First-principles data

Crystal; Symmetry; System; Theory; Remark; Result; lab value
In₂AlAs₃(101̄0) slab; P3̄m1; 10.2 Å thick; MACE-MPA-0 (machine-learned potential); -; γ_surf 0.37 J m-2; -
In₈PAs₆Sb; Fmm2; Al substitutional on In (AlIn) (next to 2 As, 1 P and 1 Sb), 1/16 substitution; r2SCAN+SOC; doubtful: it includes the strain energy of another functional's geometry; energy of substitution -0.38 eV; -
BaS₃(100) slab; Aea2; 3.4 Å thick; HSE06 hybrid DFT; -; calculated lowest direct bandgap 2.111 eV; BaS3 (P-421m): optical gap 2.6 eV (give or take 0.1, at room temperature, from a Tauc plot of transmittance, on a polycrystalline film)
MoRuGe; -; (11-20) film, about 8 Å thick (on the ordered crystal's own axes); HSE06 hybrid DFT; -; density of states within about 0.2 eV of the Fermi energy 0.664 states/eV per atom; -
PdSe2; Pa-3; Pb substituting for Pd, 1 in 8; WC; -; density of states within about 0.4 eV of the Fermi energy 0.555 states/eV per atom; -
Sn₃O₄; P2₁/c; two-dimensional structure, thickness of 2 layers; HSE06+D3; -; "mean nearest-neighbour distance 2.067 angstrom; distance between the outermost atomic planes 13.45 angstrom; mean interlayer distance 8.169 angstrom"; -
Mg2ZrPt3; P4/mmm; Sc substituting for Zr, 1 in 4; DFT (PBEsol); -; density of states within about 0.4 eV of the Fermi energy 0.482 states/eV per atom; -
Y3Pt2AgIn3; P-62m; -; TM; doubtful: it includes the strain energy of another functional's geometry; E_form -0.83 eV/atom; -
GeSb₂Te₄; -; neutral Te-site vacancy (VTe) (next to 6 Sb) in a sheet, supercell of 28 atoms; r2SCAN meta-GGA; -; calculated electronic gap between occupied and empty levels 0.000 eV; -
BaCaNi₄Ge₂; P6̄m2; Pt substitutional on Ni (PtNi) (6-fold site), 1/16 substitution; HSE06 hybrid DFT; -; energy of substitution -0.89 eV; -
Cd2HgSe2Te; P3m1; Sb substituting for Te, 1 in 4; r2SCAN meta-GGA; -; "length of lattice vector a 4.414 angstrom; c-axis length 10.96 angstrom; average distance from the dopant site to its 4 nearest neighbors 2.735 angstrom; relative change in volume per atom -0.645 %"; -
Ce₂NiGa₁₀; I4/mmm; neutral Ga-site vacancy (VGa) (site 1 of 4), 26-atom cell, chemical potentials of the pure elements; DFT (PBEsol); doubtful; formation energy E_f 0.17 eV; -
Mn2GeO4; Pbam; (010) surface, 4.6 Å film; HSE06 hybrid DFT; not the ground state; γ_surf 1.10 J m-2; -
Y₃Cu₉ZnGa₅; C2/m; dopants on nearby sites; HSE06 hybrid DFT; doubtful: it includes the strain energy of another functional's geometry; pair interaction energy E_int (negative values indicate attraction) 0.049 eV; -
HfFe₅; F4̄3m; -; DFT (PBEsol); -; E_form -0.16 eV/atom; -
Na5LaW4O16; I41/a; Mg substituting for Na (6-fold site), 1 in 10; BEEF-vdW; -; "total magnetization of the cell 0.999 μB; maximum local spin moment 0.602 μB"; -
Ti₂TaNbC₂; P3m1; -; HSE06 hybrid DFT; -; density of states within about 0.4 eV of the Fermi energy 0.514 states/eV per atom; -
Y3Sc3In2N8; R-3m; O substituting for N (site 3 of 4), 1 in 24; SevenNet-l3i5 (machine-learned potential); -; energy of substitution -2.72 eV; -
VMo₂S₄; P1̄; W substitutional on Mo (W_Mo), 1/8 substitution; HSE06 hybrid DFT; doubtful: the cells may differ in a second way, such as a distortion that only some of them made, so their differences needn't come from the stated change; "density of states within about 0.4 eV of the Fermi energy 0.058 states/eV per atom; maximum local spin moment 2.204 μB"; -
Zr₄V₃N₇; R3m; Sc substitutional on Zr (Sc_Zr) (site 2 of 4), x_Sc = 25%; r2SCAN meta-GGA; -; density of states within about 0.4 eV of the Fermi energy 0.491 states/eV per atom; -
MgCoZn₁₂(110) slab; C2/m; 11.7 Å thick; DFT-LDA; doubtful: it includes the strain energy of another functional's geometry; γ_surf 1.89 J m-2; -
Ti₂MoNi(110) slab; P4/mmm; 4.4 Å thick; optB88-vdW; -; work function φ 3.94 eV; -
Ca2Ag; Pnma; (110) surface, 7.1 Å film; HSE06 hybrid DFT; -; calculated E_gap 0.00 eV; -
Cu₂SnTe₃(010) slab; Imm2; 12.9 Å thick; HSE06 hybrid DFT; doubtful; calculated lowest direct bandgap 0.536 eV; -